Relaxed structures from a DFT study of interstitial As in PbS (Fm-3m)

They can include metastable forms and reference structures, such as a clean host or a free molecule. Learned potentials proposed many of the starting structures, and made any amorphous part.

A periodic cell (AsPb27S27, charge +1), relaxed in HSE06:
55
Lattice="8.9129 0 -8.9129 0 8.9129 -8.9129 8.9129 8.9129 0" pbc="T T T"
S 11.749 11.714 -14.986
S 8.862 8.877 -14.896
Pb 8.897 11.802 -14.918
S 14.985 14.964 -14.841
As 13.865 13.968 -12.871
S 9.168 5.775 -12.112
S 5.824 9.129 -11.997
Pb 9.016 8.96 -11.913
S 11.826 8.954 -11.941
S 8.94 11.776 -11.943
Pb 11.77 11.768 -11.906
S 14.961 11.999 -11.791
S 11.894 14.973 -11.755
Pb 6.603 6.525 -11.234
S 8.857 2.969 -8.966
S 14.82 8.844 -8.98
S 2.929 8.88 -8.963
S 11.822 11.814 -8.992
S 8.791 14.861 -9.032
Pb 8.965 5.908 -8.862
S 11.751 5.893 -8.907
S 8.887 8.937 -8.939
Pb 11.864 8.91 -8.901
Pb 2.911 11.802 -8.929
S 5.882 11.786 -8.892
Pb 8.916 11.844 -8.913
Pb 14.828 11.857 -8.885
Pb 11.832 14.804 -8.892
Pb 5.914 8.966 -8.809
S 5.704 5.781 -8.669
S 8.924 5.888 -6.075
Pb 11.714 5.89 -6.114
Pb 5.926 11.769 -6.057
S 11.823 8.802 -6.002
Pb 2.922 8.873 -5.993
Pb 8.924 8.905 -5.964
S 5.883 8.953 -5.995
S 8.832 11.808 -6.005
Pb 8.934 14.802 -5.988
Pb 5.931 0.016 -5.933
S 5.86 2.996 -5.902
S 3.002 5.829 -5.91
Pb 5.882 5.898 -5.886
Pb 11.881 11.845 -5.949
Pb 2.978 0.019 -2.982
S 3.019 3.001 -3.049
Pb 5.92 3.01 -2.994
Pb 3.029 5.895 -3.034
Pb 8.886 5.946 -2.977
S 8.845 8.839 -3.006
Pb 8.944 11.856 -2.999
S 6.031 6.045 -2.883
Pb 5.976 8.899 -2.935
Pb 5.941 5.951 -0.025
Pb 8.894 8.883 -0.02

A periodic cell (AsPb27S27, net moment 1 μB), relaxed in HSE06:
55
Lattice="8.9129 0 -8.9129 0 8.9129 -8.9129 8.9129 8.9129 0" pbc="T T T"
Pb 9.338 9.125 -17.504
S 11.908 11.878 -14.868
Pb 11.911 14.843 -14.867
S 8.888 8.901 -14.805
Pb 8.931 11.955 -14.788
S 14.883 14.843 -14.84
Pb 5.98 8.863 -14.644
Pb 14.579 9.098 -12.286
S 14.793 11.855 -12.008
Pb 5.978 5.917 -11.872
S 8.904 5.891 -11.863
S 11.875 8.901 -11.891
Pb 11.844 11.947 -11.9
S 11.86 14.823 -11.91
S 6.018 8.783 -11.796
Pb 8.885 8.893 -11.83
S 8.898 11.907 -11.85
As 15.97 8.578 -9.99
S 8.86 8.791 -8.952
Pb 6.003 8.908 -8.951
S 6.028 11.949 -8.984
Pb 6.049 14.88 -8.991
S 5.972 5.889 -8.926
Pb 8.923 5.921 -8.922
S 11.89 5.927 -8.939
S 3.137 8.918 -8.936
Pb 11.705 8.86 -8.943
Pb 8.953 11.9 -8.9
S 11.944 11.905 -8.924
Pb 14.896 11.859 -8.935
Pb 11.925 14.788 -8.921
S 9.053 2.957 -8.827
S 9.024 14.668 -8.847
S 14.419 9.086 -8.446
S 5.93 8.927 -6.086
S 5.964 2.999 -5.983
S 2.988 5.928 -5.957
Pb 5.964 5.872 -5.96
Pb 3.012 8.889 -5.97
Pb 11.918 11.874 -5.971
Pb 5.959 11.962 -6.012
S 8.943 5.91 -5.907
Pb 8.979 8.887 -5.917
S 11.866 8.91 -5.944
S 8.941 11.878 -5.89
Pb 8.945 14.791 -5.927
S 5.891 5.755 -3.061
S 9.08 8.884 -3.106
S 2.937 2.966 -2.986
Pb 5.944 2.985 -2.992
Pb 2.984 5.874 -2.99
Pb 11.881 8.885 -3.017
Pb 8.924 11.82 -2.965
Pb 8.886 5.973 -2.913
Pb 3.064 3.05 -0.013

A periodic cell (AsPb27S27, charge -1), relaxed in HSE06:
55
Lattice="8.9129 0 -8.9129 0 8.9129 -8.9129 8.9129 8.9129 0" pbc="T T T"
Pb 9.013 8.998 -17.539
S 11.963 11.895 -14.881
Pb 11.929 14.811 -14.941
S 14.89 14.817 -14.862
S 9.01 8.876 -14.74
Pb 9.062 14.767 -12.053
S 11.783 8.866 -11.955
Pb 14.573 8.973 -11.977
Pb 8.822 3.144 -11.891
Pb 5.993 5.967 -11.889
Pb 3.187 8.79 -11.863
Pb 8.903 8.947 -11.871
Pb 11.857 11.859 -11.947
S 14.889 11.904 -11.856
S 8.99 11.976 -11.924
S 11.963 14.756 -11.872
S 8.911 6.097 -11.832
S 6.073 8.923 -11.811
Pb 8.899 5.973 -8.99
S 2.954 8.884 -8.975
Pb 5.986 8.923 -8.967
S 8.889 8.941 -9.029
S 8.953 3.003 -8.942
S 5.979 5.94 -8.911
S 11.94 5.902 -8.917
Pb 11.898 8.905 -8.9
S 5.957 11.919 -8.875
Pb 8.909 11.913 -8.933
S 11.924 11.878 -8.923
Pb 14.833 11.875 -8.943
Pb 11.863 14.821 -8.931
S 14.76 8.921 -8.788
S 8.967 14.804 -8.789
Pb 8.844 8.786 -6.155
Pb 8.906 2.953 -5.963
S 8.948 5.847 -5.989
S 3.034 5.923 -5.968
Pb 5.923 5.903 -5.951
Pb 2.962 8.867 -5.95
S 11.972 8.924 -6.019
Pb 14.819 8.896 -5.975
Pb 11.853 11.828 -5.977
Pb 5.951 11.879 -6.005
S 9 11.885 -6.025
Pb 8.919 14.801 -5.979
S 6.012 2.971 -5.933
S 6.004 8.886 -5.895
As 9.438 9.386 -3.499
S 3.096 2.968 -3.007
Pb 5.929 2.998 -3.02
Pb 2.988 5.891 -3.019
S 5.861 5.882 -2.991
S 8.108 8.299 -2.145
Pb 2.976 2.964 -0.1
Pb 5.983 5.977 -0.075

A periodic cell (AsPb27S27, charge +1), relaxed in HSE06:
55
Lattice="8.9129 0 -8.9129 0 8.9129 -8.9129 8.9129 8.9129 0" pbc="T T T"
Pb 14.842 14.848 -17.817
Pb 8.97 6.006 -14.855
S 8.967 8.886 -14.861
Pb 14.858 17.816 -14.852
S 14.899 14.783 -14.8
S 11.705 12.068 -14.669
Pb 15.272 12.06 -14.461
S 8.915 5.933 -11.883
Pb 11.882 6.005 -11.938
Pb 8.911 8.899 -11.88
S 11.886 8.891 -11.939
Pb 5.967 11.865 -11.896
S 8.914 11.887 -11.887
Pb 8.914 14.845 -11.89
S 11.883 14.847 -11.909
Pb 11.873 17.766 -11.887
Pb 5.94 6.007 -11.814
S 5.943 8.883 -11.829
Pb 11.872 11.863 -11.806
S 14.848 11.866 -11.77
Pb 11.492 3.128 -9.325
S 11.826 5.855 -8.96
S 2.859 8.743 -9.024
S 6.063 11.966 -9.032
Pb 11.847 14.874 -8.958
S 8.794 2.954 -8.911
S 5.913 6.002 -8.887
Pb 8.845 6.003 -8.913
Pb 5.923 8.866 -8.887
S 8.849 8.882 -8.919
Pb 11.884 8.9 -8.911
S 14.793 8.926 -8.859
S 11.869 11.769 -8.92
Pb 8.927 11.864 -8.937
S 8.879 14.838 -8.916
Pb 8.899 17.765 -8.929
Pb 14.784 11.86 -8.842
As 4.353 11.334 -7.317
S 2.996 6.028 -5.967
Pb 11.891 5.999 -5.951
Pb 2.983 8.831 -5.952
S 11.942 8.963 -6
S 9.048 11.865 -5.951
Pb 11.959 11.863 -6.014
S 5.952 2.863 -5.928
Pb 8.837 2.949 -5.929
S 8.938 5.928 -5.94
Pb 5.986 5.963 -5.908
Pb 8.918 8.853 -5.928
S 6.053 8.747 -5.84
S 2.975 2.963 -3.107
Pb 5.96 8.854 -2.957
S 8.913 8.91 -2.974
Pb 8.915 11.868 -2.975
S 5.946 5.925 -2.942

A periodic cell (AsPb27S27, charge +3), relaxed in DD-RSH-CAM with forces of up to 0.19 eV/Å left:
55
Lattice="8.9129 0 -8.9129 0 8.9129 -8.9129 8.9129 8.9129 0" pbc="T T T"
Pb 11.945 11.911 -17.79
Pb 14.836 14.802 -17.783
S 8.773 9.049 -15.114
S 11.861 11.905 -14.822
Pb 14.81 11.941 -14.813
Pb 17.779 14.805 -14.838
Pb 11.901 14.855 -14.791
S 14.827 14.867 -14.834
Pb 11.847 5.971 -11.851
S 5.912 8.954 -11.857
S 8.868 11.921 -11.87
Pb 11.893 11.944 -11.893
S 14.822 11.904 -11.863
Pb 17.787 11.916 -11.947
S 11.93 14.87 -11.921
Pb 14.789 14.852 -11.901
S 8.935 6.012 -11.826
Pb 8.991 8.86 -11.845
S 11.819 8.943 -11.817
Pb 9.996 16.608 -10.013
S 9.063 8.717 -9.063
Pb 8.989 5.956 -8.989
Pb 11.843 8.858 -8.99
Pb 5.845 3.082 -8.889
S 5.933 5.984 -8.886
S 11.824 6.008 -8.93
Pb 5.931 8.951 -8.897
Pb 8.899 11.844 -8.902
S 5.894 11.943 -8.895
S 11.87 11.923 -8.867
S 8.814 2.61 -8.816
S 15.132 9.046 -8.778
S 3.173 9.104 -8.79
Pb 3.218 5.756 -8.726
S 8.71 14.553 -8.706
As 8.393 0.473 -8.382
Pb 2.965 3.021 -5.886
S 5.927 2.983 -5.927
S 2.966 5.954 -5.949
Pb 5.889 5.954 -5.897
S 8.881 5.992 -5.94
S 5.885 8.925 -5.889
Pb 3.031 8.964 -5.941
Pb 8.894 8.956 -5.935
S 11.853 8.958 -5.909
S 8.891 11.945 -5.895
Pb 5.818 0.035 -5.821
Pb 8.887 3.085 -5.847
Pb 3.155 0.149 -3.154
Pb 8.721 5.752 -3.225
S 8.785 9.118 -3.177
S 2.953 2.998 -2.953
Pb 5.881 3.017 -2.969
S 5.954 5.952 -2.972
Pb 5.938 8.965 -3.035

A periodic cell (AsPb27S27, charge +2, net moment 1 μB), relaxed in DD-RSH-CAM:
55
Lattice="8.9129 0 -8.9129 0 8.9129 -8.9129 8.9129 8.9129 0" pbc="T T T"
S 11.766 11.723 -14.968
S 8.858 8.872 -14.896
Pb 8.906 11.811 -14.908
S 14.936 14.918 -14.852
As 13.785 13.909 -12.952
S 9.091 5.89 -12.027
S 11.865 8.908 -11.935
S 5.897 9.024 -11.923
Pb 9.022 8.979 -11.907
Pb 11.746 11.726 -11.872
S 8.908 11.837 -11.93
S 14.89 11.953 -11.857
S 11.888 14.925 -11.804
Pb 6.52 6.438 -11.314
S 8.861 2.948 -8.964
S 2.929 8.874 -8.967
S 8.858 8.881 -8.968
S 11.832 11.829 -8.994
S 8.841 14.839 -8.983
Pb 5.928 2.949 -8.877
S 11.801 5.906 -8.927
Pb 11.875 8.918 -8.895
S 14.811 8.885 -8.948
Pb 2.921 11.813 -8.918
S 5.896 11.843 -8.922
Pb 8.923 11.86 -8.904
Pb 11.84 14.82 -8.891
Pb 8.911 17.808 -8.916
Pb 8.981 5.913 -8.85
Pb 5.92 8.986 -8.804
S 5.797 5.898 -8.738
Pb 11.686 5.927 -6.142
Pb 5.957 11.728 -6.08
S 8.9 5.902 -6.025
S 11.832 8.804 -5.994
Pb 2.921 8.876 -5.994
S 5.89 8.906 -5.959
Pb 8.931 8.917 -5.953
S 8.831 11.827 -5.994
Pb 8.937 14.82 -5.983
Pb 5.94 0.02 -5.945
S 5.86 2.969 -5.927
S 2.978 5.842 -5.937
Pb 5.901 5.914 -5.879
Pb 11.881 11.85 -5.947
S 2.99 2.971 -3.052
Pb 2.967 0.021 -2.974
Pb 0.038 2.949 -2.986
Pb 5.941 3.015 -2.973
Pb 3.034 5.911 -3.012
Pb 8.899 5.946 -2.968
S 8.879 8.883 -3.015
S 5.99 6 -2.922
Pb 5.975 8.914 -2.938
Pb 5.947 5.949 -0.013

A periodic cell (AsPb27S27, charge +1), relaxed in DD-RSH-CAM with forces of up to 0.11 eV/Å left:
55
Lattice="8.9129 0 -8.9129 0 8.9129 -8.9129 8.9129 8.9129 0" pbc="T T T"
S 11.755 11.716 -14.979
S 8.863 8.874 -14.894
Pb 8.897 11.796 -14.923
S 14.98 14.958 -14.823
As 13.845 13.959 -12.89
S 9.16 5.79 -12.106
S 5.845 9.129 -11.974
Pb 9.019 8.961 -11.916
S 11.836 8.954 -11.943
S 8.939 11.782 -11.945
Pb 11.77 11.766 -11.907
S 14.952 12.008 -11.799
S 11.914 14.967 -11.759
Pb 6.598 6.514 -11.233
S 8.857 2.963 -8.968
S 2.931 8.88 -8.962
S 14.82 8.856 -8.968
S 11.822 11.814 -8.991
S 8.8 14.854 -9.02
Pb 8.967 5.911 -8.862
S 11.758 5.891 -8.916
S 8.88 8.937 -8.947
Pb 11.859 8.907 -8.903
Pb 2.907 11.799 -8.93
S 5.88 11.789 -8.893
Pb 8.912 11.844 -8.916
Pb 14.829 11.855 -8.881
Pb 11.831 14.805 -8.89
Pb 5.911 8.967 -8.808
S 5.714 5.8 -8.675
S 8.912 5.885 -6.066
Pb 11.702 5.884 -6.125
Pb 5.924 11.768 -6.055
S 11.827 8.799 -5.997
Pb 2.917 8.869 -5.998
Pb 8.922 8.904 -5.969
S 5.882 8.952 -5.988
S 8.831 11.808 -6.004
Pb 8.939 14.801 -5.99
Pb 5.928 0.024 -5.933
S 5.861 2.993 -5.903
S 3 5.83 -5.917
Pb 5.882 5.9 -5.881
Pb 11.881 11.842 -5.948
Pb 2.978 0.025 -2.985
S 3.018 2.997 -3.05
Pb 5.925 3.017 -2.989
Pb 3.035 5.896 -3.033
Pb 8.881 5.949 -2.97
S 8.856 8.85 -3.005
Pb 8.948 11.853 -2.999
S 6.022 6.038 -2.893
Pb 5.981 8.9 -2.932
Pb 5.945 5.953 -0.032
Pb 8.888 8.876 -0.025

A periodic cell (AsPb27S27, net moment 1 μB), relaxed in DD-RSH-CAM:
55
Lattice="8.9129 0 -8.9129 0 8.9129 -8.9129 8.9129 8.9129 0" pbc="T T T"
Pb 9.338 9.124 -17.501
S 11.908 11.876 -14.869
Pb 11.911 14.844 -14.867
S 8.886 8.9 -14.799
Pb 8.93 11.953 -14.787
S 14.884 14.841 -14.839
Pb 5.978 8.864 -14.649
Pb 14.578 9.095 -12.286
S 14.79 11.859 -12.009
Pb 5.975 5.913 -11.874
S 8.904 5.893 -11.862
S 11.87 8.9 -11.893
Pb 11.842 11.946 -11.899
S 11.86 14.823 -11.91
S 6.011 8.783 -11.801
Pb 8.886 8.896 -11.829
S 8.894 11.912 -11.847
Pb 8.883 14.884 -11.823
As 15.981 8.555 -9.997
Pb 6.006 8.912 -8.953
S 6.029 11.954 -8.987
Pb 6.04 14.872 -8.982
Pb 5.987 2.956 -8.94
S 5.973 5.893 -8.926
Pb 8.925 5.917 -8.919
S 11.891 5.925 -8.939
S 8.866 8.791 -8.944
S 3.138 8.914 -8.942
Pb 11.713 8.861 -8.944
Pb 8.956 11.897 -8.897
S 11.945 11.903 -8.923
Pb 3.063 11.96 -8.927
Pb 11.926 14.789 -8.921
S 9.053 2.963 -8.826
S 9.026 14.67 -8.846
S 14.435 9.097 -8.458
S 5.933 8.923 -6.087
S 5.963 2.998 -5.984
S 2.988 5.925 -5.957
Pb 5.965 5.873 -5.961
Pb 3.009 8.887 -5.971
Pb 11.917 11.875 -5.971
Pb 5.959 11.96 -6.012
S 8.943 5.911 -5.906
Pb 8.976 8.887 -5.916
S 11.866 8.912 -5.946
S 8.94 11.879 -5.889
Pb 8.945 14.792 -5.927
S 5.89 5.756 -3.064
S 9.068 8.889 -3.092
S 2.936 2.966 -2.986
Pb 5.941 2.982 -2.996
Pb 2.984 5.876 -2.99
Pb 11.881 8.884 -3.016
Pb 8.921 11.826 -2.962

A periodic cell (AsPb27S27, charge -1), relaxed in DD-RSH-CAM:
55
Lattice="8.9129 0 -8.9129 0 8.9129 -8.9129 8.9129 8.9129 0" pbc="T T T"
Pb 9.015 9.002 -17.533
S 11.964 11.898 -14.884
S 14.89 14.815 -14.862
S 9.01 8.869 -14.736
Pb 9.063 14.768 -12.053
S 11.779 8.86 -11.954
Pb 14.567 8.976 -11.979
Pb 8.818 3.162 -11.89
Pb 5.989 5.967 -11.889
Pb 3.198 8.784 -11.862
Pb 8.901 8.951 -11.87
Pb 11.858 11.855 -11.947
S 14.886 11.91 -11.855
S 8.989 11.973 -11.923
S 11.967 14.747 -11.87
S 8.911 6.094 -11.831
S 6.068 8.927 -11.814
Pb 8.9 5.972 -8.984
S 2.958 8.882 -8.976
Pb 5.983 8.925 -8.963
S 8.893 8.944 -9.022
S 8.951 3.009 -8.942
S 5.979 5.939 -8.911
S 11.939 5.899 -8.917
Pb 11.898 8.905 -8.904
S 5.955 11.921 -8.873
Pb 8.908 11.915 -8.936
S 11.922 11.879 -8.925
Pb 14.834 11.877 -8.943
Pb 11.864 14.821 -8.931
S 14.765 8.919 -8.792
S 8.965 14.809 -8.79
Pb 8.843 8.782 -6.166
Pb 8.907 2.949 -5.965
S 8.946 5.84 -5.993
S 3.034 5.92 -5.969
Pb 5.923 5.902 -5.952
Pb 11.927 5.9 -6.025
Pb 2.965 8.867 -5.953
S 11.971 8.927 -6.019
Pb 14.823 8.896 -5.973
Pb 11.857 11.83 -5.979
Pb 5.953 11.878 -6.003
S 9.002 11.879 -6.025
Pb 8.92 14.8 -5.977
S 6.011 2.973 -5.933
S 6.005 8.885 -5.9
As 9.434 9.392 -3.494
S 3.096 2.964 -3.011
Pb 5.933 2.997 -3.019
Pb 2.986 5.889 -3.02
S 5.862 5.886 -2.99
S 8.107 8.301 -2.146
Pb 2.975 2.963 -0.1
Pb 5.981 5.974 -0.072

A periodic cell (AsPb27S27, charge +1), relaxed in DD-RSH-CAM:
55
Lattice="8.9129 0 -8.9129 0 8.9129 -8.9129 8.9129 8.9129 0" pbc="T T T"
Pb 8.971 6.004 -14.856
S 8.968 8.886 -14.861
Pb 5.949 8.9 -14.849
S 14.898 14.785 -14.801
S 11.712 12.077 -14.676
Pb 15.273 12.057 -14.459
S 8.915 5.932 -11.884
Pb 11.883 6.003 -11.939
Pb 8.911 8.902 -11.88
S 11.886 8.891 -11.94
Pb 5.966 11.863 -11.895
S 8.914 11.889 -11.887
Pb 8.914 14.845 -11.89
S 11.884 14.845 -11.91
Pb 11.873 17.767 -11.89
Pb 5.94 6.005 -11.813
S 5.943 8.884 -11.828
Pb 11.873 11.863 -11.81
S 14.845 11.864 -11.763
Pb 11.489 3.123 -9.326
S 11.826 5.856 -8.96
S 2.857 8.74 -9.027
S 6.054 11.972 -9.024
Pb 11.845 14.868 -8.958
S 8.787 2.953 -8.908
Pb 14.839 5.941 -8.902
S 5.91 6.001 -8.885
Pb 8.844 6.001 -8.913
Pb 5.918 8.869 -8.883
S 8.848 8.883 -8.918
Pb 11.881 8.897 -8.915
S 14.79 8.928 -8.857
S 11.863 11.769 -8.924
Pb 8.926 11.863 -8.935
S 8.878 14.836 -8.916
Pb 8.896 17.766 -8.928
Pb 14.781 11.865 -8.839
As 4.355 11.325 -7.319
S 2.998 6.026 -5.97
Pb 11.894 6.005 -5.954
Pb 2.987 8.837 -5.957
S 11.943 8.966 -6.001
S 9.053 11.863 -5.954
Pb 11.961 11.87 -6.016
S 5.956 2.863 -5.922
Pb 8.841 2.948 -5.93
S 8.939 5.926 -5.94
Pb 5.986 5.957 -5.907
Pb 8.922 8.854 -5.928
S 6.056 8.745 -5.838
S 2.979 2.961 -3.112
Pb 5.96 8.855 -2.954
S 8.913 8.91 -2.974
Pb 8.916 11.868 -2.975
S 5.945 5.923 -2.941

A periodic cell (AsPb27S27, charge -1), relaxed in HSE06:
55
Lattice="8.9129 0 -8.9129 0 8.9129 -8.9129 8.9129 8.9129 0" pbc="T T T"
S 8.866 8.94 -14.917
S 11.882 11.886 -14.892
S 14.827 14.835 -14.889
Pb 11.914 14.864 -14.833
Pb 6.035 8.853 -14.573
S 8.94 5.931 -11.963
S 14.843 11.983 -11.963
Pb 6.005 5.966 -11.857
S 11.946 8.941 -11.867
Pb 8.921 8.959 -11.875
S 8.939 11.903 -11.946
Pb 11.902 11.917 -11.863
Pb 8.948 14.91 -11.853
S 11.894 14.861 -11.923
S 6.013 8.96 -11.783
As 15.383 8.439 -9.438
Pb 6.111 3.059 -9.062
S 5.982 5.85 -8.991
S 11.913 5.91 -8.953
Pb 11.597 8.827 -9.013
S 8.798 8.95 -9.01
S 11.76 11.934 -8.967
S 8.996 14.854 -9
S 8.96 3.066 -8.948
Pb 8.934 5.96 -8.906
S 3.087 8.885 -8.889
Pb 5.93 8.879 -8.903
S 5.89 11.729 -8.911
Pb 3.048 11.853 -8.899
Pb 8.95 11.937 -8.919
Pb 11.904 14.825 -8.909
Pb 0.213 9.04 -8.844
Pb 5.949 14.682 -8.822
S 14.029 9.527 -8.108
S 5.869 8.902 -6.073
Pb 3.046 2.936 -5.983
Pb 0.064 5.947 -5.951
S 2.933 5.907 -5.957
S 8.904 5.942 -6.012
Pb 3.025 8.903 -5.986
Pb 5.947 11.858 -5.993
S 8.92 11.922 -5.977
S 5.962 3.031 -5.861
Pb 8.922 3.009 -5.923
Pb 5.991 5.915 -5.929
Pb 8.946 8.929 -5.907
S 11.759 8.905 -5.847
Pb 5.921 9.036 -3.187
S 5.978 5.945 -3.096
S 8.99 8.902 -3.059
Pb 0.086 3.015 -3.016
S 2.975 3.011 -3.027
Pb 5.99 3.022 -2.988
Pb 3.071 5.949 -2.976
Pb 11.871 8.92 -2.985

A periodic cell (AsPb27S27, charge -1), relaxed in DD-RSH-CAM with forces of up to 0.19 eV/Å left:
55
Lattice="8.9129 0 -8.9129 0 8.9129 -8.9129 8.9129 8.9129 0" pbc="T T T"
S 8.862 8.94 -14.919
S 11.884 11.89 -14.891
S 14.826 14.833 -14.891
Pb 11.912 14.868 -14.832
Pb 6.037 8.85 -14.576
S 8.94 5.924 -11.963
S 14.84 11.992 -11.962
Pb 6.003 5.973 -11.856
S 11.952 8.944 -11.87
Pb 8.927 8.958 -11.879
S 8.933 11.9 -11.944
Pb 11.898 11.919 -11.865
Pb 8.95 14.91 -11.859
S 11.899 14.861 -11.918
S 6.015 8.971 -11.778
As 15.374 8.439 -9.434
Pb 6.111 3.041 -9.06
S 8.961 3.079 -8.95
S 5.978 5.847 -8.991
Pb 11.603 8.825 -9.012
S 8.794 8.962 -9.009
S 11.762 11.932 -8.97
S 9.002 14.857 -8.999
S 11.913 5.902 -8.95
Pb 8.934 5.965 -8.907
S 3.087 8.877 -8.896
Pb 5.934 8.867 -8.905
S 5.891 11.724 -8.912
Pb 3.038 11.856 -8.902
Pb 8.949 11.939 -8.917
Pb 11.911 14.821 -8.908
Pb 0.199 9.045 -8.844
Pb 5.948 14.689 -8.827
S 14.029 9.516 -8.102
S 5.868 8.899 -6.068
Pb 3.047 2.935 -5.98
Pb 0.065 5.949 -5.952
S 2.934 5.905 -5.958
S 8.897 5.942 -6.014
Pb 3.012 8.9 -5.98
Pb 5.955 11.859 -5.986
S 8.923 11.924 -5.978
S 5.965 3.03 -5.861
Pb 8.925 3.008 -5.923
Pb 5.99 5.91 -5.933
Pb 8.95 8.93 -5.906
S 11.758 8.904 -5.851
Pb 5.922 9.039 -3.172
S 5.979 5.949 -3.102
S 8.994 8.899 -3.061
Pb 0.087 3.009 -3.017
S 2.976 3.013 -3.026
Pb 5.988 3.027 -2.99
Pb 3.072 5.951 -2.977
Pb 11.873 8.922 -2.99
